At the GFN1-xTB (tight binding) level, ordered Sn0.5Ge0.5 [#164] (+0.8% isotropic strain within the (0001) plane) shows an average volume per atom of 28.8 Å³/atom.

According to PET-OMAD-S (machine-learned potential), Ag2CuAl [#47] has an average volume per atom of 14.9 Å³/atom.

At the HISS level, Pt2AgAu [#10] (+2% isotropic strain within the (001) plane) shows an average volume per atom of 16.4 Å³/atom.

According to DFT-LDA, TaNbZnNi [P4mm] has an average volume per atom of 14.2 Å³/atom.

According to PET-OMat-S+D3(BJ) (machine-learned potential), MgZn3O4 [I-42m] has an average volume per atom of 12.1 Å³/atom.

At the HSE level, InTeS [#63] (at 4.5 gigapascals) shows an average volume per atom of 24.4 Å³/atom.

Experimentally, unstrained PdSe2 (Pbca) has a volume of 21.20 Å³/atom (diffraction). According to SCAN, 1T-palladium diselenide [#164] (under uniaxial strain of +1% in the [0001] direction) has an average volume per atom of 20.4 Å³/atom.

At the MACE-MPA-0 (machine-learned potential) level, ordered Mg0.75Zn0.25S0.25Te0.75 [#160] shows an average volume per atom of 30.4 Å³/atom.

Experimentally, Cu2HgGeS4 (I-42m) has a volume of 19.84 Å³/atom (diffraction). At the PET-OMat-S (machine-learned potential) level, stannite Cu2HgGeS4 [#121] shows an average volume per atom of 20.4 Å³/atom.

At the GGA-PBEsol level, BeMgZn2S4 [P-42m] shows an average volume per atom of 18.6 Å³/atom.

At the HSE level, LuSbS4 [#15] shows an average volume per atom of 22.3 Å³/atom.

At the r²SCAN+D3(BJ) level, ordered Zn0.5Cd0.5Al1.5Ga0.5O4 [#2] shows an average volume per atom of 10.1 Å³/atom.

According to mBEEF, Ti6HfTa2In3 [#65] has an average volume per atom of 18.3 Å³/atom.

At the PET-OMat-S (machine-learned potential) level, ScTeSe [#8] shows an average volume per atom of 28.1 Å³/atom.

According to r²SCAN+D3(BJ)-ATM, Fr2NaGaF6 [Fm-3m] has an average volume per atom of 17.0 Å³/atom.

According to GGA-PBEsol, ordered LaTlS0.5Se1.5 [#156] has an average volume per atom of 30.1 Å³/atom.

According to HSE, In3NSb2 [#119] has an average volume per atom of 27.1 Å³/atom.

At the r²SCAN level, Sn3Pb2Si3 [Amm2] (at 1 GPa) shows an average volume per atom of 29.8 Å³/atom.

According to HSE, ZrTa2PdZn2 [#107] has an average volume per atom of 17.0 Å³/atom.

According to r²SCAN, NbTiMo4 [#35] has an average volume per atom of 16.0 Å³/atom.

At the PET-OMat-S (machine-learned potential) level, SnSi11 [#115] shows an average volume per atom of 21.5 Å³/atom.

At the GGA-PBEsol level, ordered Ge0.25Si0.75 [#115] (at 6 gigapascals) shows an average volume per atom of 19.6 Å³/atom.

At the HISS level, ordered InAs0.4Sb0.6 [#44] (-3% isotropic strain within the (001) plane) shows an average volume per atom of 30.6 Å³/atom.

According to PET-OMat-S (machine-learned potential), Fe2Co [#164] (+1.5% isotropic strain within the (0001) plane) has an average volume per atom of 11.7 Å³/atom.

According to PET-OMat-S+D3(BJ) (machine-learned potential), MgVI4 [#10] has an average volume per atom of 31.8 Å³/atom.

At the r²SCAN+rVV10 level, Ge4S2SeTe [I-4m2] (at 1.5 GPa) shows an average volume per atom of 21.4 Å³/atom.

At the AM05 level, MgZnSi [F-43m] shows an average volume per atom of 18.4 Å³/atom.

According to MS-PBEl, Sc2O2Se [#164] (under uniaxial strain of -2% in the [0001] direction) has an average volume per atom of 14.6 Å³/atom.

According to MACE-MPA-0 (machine-learned potential), ordered LaIn0.5Ga1.5Al2 [#38] has an average volume per atom of 21.4 Å³/atom.

According to r²SCAN+D3(BJ)-ATM, Nb2SnS2Se4 [#156] has an average volume per atom of 22.6 Å³/atom.

According to r²SCAN, MgCuPtAl [#216] has an average volume per atom of 14.4 Å³/atom.

According to rVV10, COS (carbonyl sulphide) [#160] has an average volume per atom of 20.2 Å³/atom.